Crystal & Symmetry & Theory & Bulk modulus [GPa] & observed \\
\hline
CuAlS2 & C2 & PET-OMAD-S (machine-learned potential) & 31 & CuAlS2 (I-42d): bulk modulus = 99 GPa (300 K, X-ray diffraction under pressure) \\
W$_{2}$TaVC$_{4}$ & R-3m & PBEsol & 359 & - \\
Ge$_{2}$SSe$_{3}$ & Pm & rVV10 & 37 & - \\
TiV & Imma & PET-OMat-S (machine-learned potential) & 129 & - \\
BeHgMgTe$_{3}$ & Imm2 & MACE-MPA-0 (machine-learned potential) & 44 & - \\
La2Pd3Ge & R-3m & PBEsol & 116 & - \\
HfVTa$_{4}$Nb$_{4}$ & P-1 & PBEsol & 182 & - \\
Co$_{6}$In$_{2}$CN & Fm-3m & PBEsol & 228 & - \\
ZnCd3S2Te2 & Fmm2 & PBEsol & 52 & - \\
NaAg3Sr2S4 & Cm & PET-OMat-S (machine-learned potential) & 48 & - \\
TlInCl$_{3}$ & R3 & PBEsol & 18 & - \\
TiMoPtAl$_{3}$ & Amm2 & PET-OMat-S (machine-learned potential) & 151 & - \\
WTi$_{3}$Si$_{3}$Ge & Pm & PBEsol & 161 & - \\
MgZn$_{4}$Se$_{4}$Te & Imm2 & PBEsol & 58 & - \\
Li$_{2}$CaBr$_{4}$ & C2/m & PBEsol & 12 & - \\
MgSiAsP & I212121 & PET-OMAD-S (machine-learned potential) & 66 & - \\